At the HSE06+D3 level, orthorhombic C2N2 in No. 61 (biaxially strained by +2% in the (001) plane) shows a longest distance from N to its first shell of neighbours of 1.153 Å.
At the hybrid DFT (HSE06) level, orthorhombic TlGaTe2 in No. 40 shows a density of 5.074 g/cm³, a mean distance to the nearest neighbour of 2.811 Å, a lattice constant a of 6.752 Å, a lattice constant b of 14.29 Å, a lattice constant c of 7.182 Å and a mean distance from the Tl site to its 12 nearest neighbours of 4.140 Å.
At the DFT (LDA) level, monoclinic Ga2AlN3 in No. 8 (ordering with Cm symmetry, 39% of pairs unlike) (remark: doubtful: it includes the strain energy of another functional's geometry) shows an energy relative to the Cm order with 44% unlike pairs of -0.930 meV/atom.
According to AM05, CdZrN2 in I41/amd (+1% uniaxial strain along [001]) has a calculated band gap of 0.53 eV.
According to optB86b-vdW, trigonal Ti3TaTl2C2 in No. 156 (under an applied pressure of 3 GPa) has a calculated band gap of 0.00 eV.
At the DFT-PBEsol level, Ti2Ru4Ni2Al3Si in I4mm (-1% biaxial strain in the (001) plane) shows a volume of 12.8 Å³ per atom.
At the DFT (r2SCAN) level, monoclinic HfZrMo4O16 in No. 6 (biaxially strained by +0.8% in the (001) plane) shows a lattice constant a of 7.374 Å, a lattice constant b of 5.938 Å, a lattice constant c of 9.119 Å, a density of 3.783 g/cm³, a mean distance to the nearest neighbour of 1.785 Å and a shortest distance from Mo to its first shell of neighbours of 1.695 Å.
At the DFT-PBEsol level, triclinic Mg4TiSnO8 in No. 2 shows a calculated band gap of 2.54 eV.
According to HSE12+SOC, tetragonal LiHg2AlSe4 in No. 82 has an elastic constant C13 of 37.59 GPa, an elastic constant C33 of 62.08 GPa, an elastic constant C44 of 24.59 GPa, a Poisson's ratio (Hill average) of 0.320, a longitudinal speed of sound in a polycrystal of 3.434 km/s and a transverse speed of sound in a polycrystal of 1.768 km/s.
According to rSCAN, orthorhombic SbAlBP3 in No. 44 (remark: doubtful: it includes the strain energy of another functional's geometry) has an energy of formation of -0.02 eV per atom.
At the TASK level, cubic AsO2 in No. 229 shows a density of states within about 0.4 eV of the Fermi level of 0.417 states/eV per atom.
According to r2SCAN+SOC, Hf2WSi2Ge in Cmmm has an energy of formation of -0.22 eV per atom.
At the PET-OMAD-S (machine-learned potential) level, monoclinic Sr2CaMgCu4Sb4 in No. 12 (+1% biaxial strain in (001), no Poisson relaxation) shows an energy relative to the unstrained cell of 1.860 meV/atom and a mean in-plane stress, positive in tension of 1.257 GPa.
According to DFT (r2SCAN), foordite (SnNb2O6) (-1.2% uniaxial deformation along [100]) has a lattice constant a of 16.97 Å, a lattice constant b of 4.912 Å, a lattice constant c of 5.593 Å, a density of 5.708 g/cm³, a mean distance to the nearest neighbour of 1.909 Å and a shortest distance from O to its first shell of neighbours of 1.836 Å. As measured, SnNb2O6 (C2/c) has a = 17.12 Å (film, 20 nm, X-ray diffraction, on the paper's own axes).
According to MACE-MPA-0 (machine-learned potential), monoclinic Pt7Al3 in No. 12 has an energy of formation of -0.79 eV per atom.
At the DFT (r2SCAN) level, half-Heusler MgPtSn shows an elastic constant C44 of 37.17 GPa, a Poisson's ratio (Hill average) of 0.343, a longitudinal speed of sound in a polycrystal of 4.087 km/s, a transverse speed of sound in a polycrystal of 1.997 km/s and an elastic Debye temperature of 242.8 K.
At the hybrid DFT (HSE06) level, monoclinic In3GaP2Sb2 in No. 6 shows a density of states within about 0.2 eV of the Fermi level of 0.040 states/eV per atom.
According to DFT (r2SCAN), monoclinic K2Li2HfS4 in No. 12 (+2.25% [010]/[001] shear strain) (remark: doubtful) has a mean electron mass of 0.55 electron masses.
At the SevenNet-0 (machine-learned potential) level, tetragonal Co4Si5 in No. 139 shows a lowest optical phonon at the zone centre (negative if imaginary) of 79.57 cm⁻¹.
According to MS-PBEl, tetragonal BaLuCuFeO5 in No. 99 (+0.75% uniaxial deformation along [110]) (remark: not the ground state) has a net moment of 0.54 μB per atom.
According to MACE-MPA-0 (machine-learned potential), Mg2Zn3S3Te2 in R3m has an elastic constant C44 of 16.12 GPa, a Poisson's ratio (Hill average) of 0.330, a longitudinal speed of sound in a polycrystal of 4.289 km/s, a transverse speed of sound in a polycrystal of 2.162 km/s and an elastic Debye temperature of 246.0 K.
According to revTPSS, PbTa5C3Ge3 in P3m1 has a density of states within about 0.4 eV of the Fermi level of 0.576 states/eV per atom.
According to rVV10, triclinic NiTa2Cl12 in No. 2 (-3.6% uniaxial deformation along [100]) (remark: doubtful) has a hole mass (harmonic mean over directions) of 3.777 m_e.
According to HISS, hexagonal Ni6AlGaSi4 in No. 191 has a volume of 12.6 Å³ per atom.